Ba5RaAs3I3 (Cm, monoclinic)
functional: HSE06
calculated electronic band gap: 1.90 eV

Ca4Pt (P2/m)
functional: r2SCAN
Debye temperature from elastic constants: 147.5 K

Ti3Pt2PdGa2Al (Amm2, orthorhombic)
functional: SevenNet-l3i5 (machine-learned potential)
formation energy: -0.84 eV/atom

Mn5Ir (C2/m)
functional: MACE-MPA-0 (machine-learned potential)
remark: not the ground state
volume: 12.0 Å³/atom

gamma-indium monoselenide (R3m, rhombohedral), at 4.5 GPa
functional: GW (G0W0@PBEsol)
calculated electronic band gap: 1.21 eV
experiment: InSe (rhombohedral, R3m) at ambient pressure: band gap = 1.32 eV (indirect)

TiZnGa (P-6m2)
functional: PBEsol
bulk elastic modulus: 125 GPa

HfInN2 (P4/mmm, tetragonal)
functional: PBEsol
volume: 12.3 Å³/atom

CuAlSiSe4 (I-4, tetragonal)
functional: HSE06+BSE
n_BSE(589 nm): 2.940

Nb5Cr (Cmmm)
functional: MACE-MPA-0 (machine-learned potential)
formation energy: 0.04 eV/atom

NbPtCu4 (F-43m), -0.8% biaxial strain in the (110) plane
functional: PBEsol
remark: without LO-TO splitting
highest phonon wavenumber at q = 0 (without LO–TO splitting): 394 cm⁻¹

Mg2V2O7 (magnesium pyrovanadate) (C2/m, monoclinic)
functional: r2SCAN
volume: 12.0 Å³/atom
experiment: Mg2V2O7 (P-1): volume = 12.13 Å³/atom (diffraction)

Cd3S2Se (Imm2, orthorhombic)
functional: r2SCAN
unit-cell parameter a: 4.215 Å
b-axis length: 12.65 Å
cell parameter along the c axis: 5.959 Å
crystal density: 5.019 g/cm3
mean NN distance: 2.562 Å

Na2MnSnS4 (I-4, tetragonal), +1% equibiaxial strain in (001)
functional: HSE06
maximum phonon frequency at Γ (simulation cell): 367.2 cm⁻¹
maximum atom-resolved spin moment: 4.463 Bohr magnetons
strain energy per atom: 0.321 meV atom⁻¹
mean in-plane stress (negative in compression): 0.200 GPa

RuIr3 (Pmmm, orthorhombic)
functional: TM
volume: 13.9 Å³/atom

HfCoNiSi3 (R3m), at 2 GPa
functional: r2SCAN
DOS within ~0.2 eV of EF: 0.313 states/eV per atom

Nb4SiGe3Se4 (I-42m, tetragonal)
functional: optPBE-vdW
volume: 19.9 Å³/atom

TaWMo2N4 (P-3m1, trigonal)
functional: r2SCAN
intrinsic resistivity at 300 K: 17.7 μΩ-cm

YCu (P63/mmc)
functional: r2SCAN
DOS within ~0.2 eV of EF: 1.080 states/eV per atom
average Fermi velocity: 2.650 10⁵ m/s

VP2 (C2/m)
functional: r2SCAN
lowest zone-center optical phonon frequency (negative if imaginary): 223.9 cm⁻¹

LaAu3B (Pm-3m, cubic)
functional: HSE06
remark: without LO-TO splitting
highest phonon wavenumber at q = 0 (without LO–TO splitting): 266 cm⁻¹

post-perovskite calcium stannate, +2% axial strain along [100] at fixed cross-section
functional: PBEsol
remark: without LO-TO splitting
highest phonon wavenumber at q = 0 (without LO–TO splitting): 660 cm⁻¹

InGa5AlSb7 (R3m, rhombohedral)
functional: GAM
formation energy: -0.07 eV/atom

Sc6O (P-31m, trigonal)
functional: PBEsol
volume: 20.1 Å³/atom

Co3Cu (I4/mmm, tetragonal)
functional: HSE03
lowest zone-center optical phonon frequency (negative if imaginary): -120.9 cm⁻¹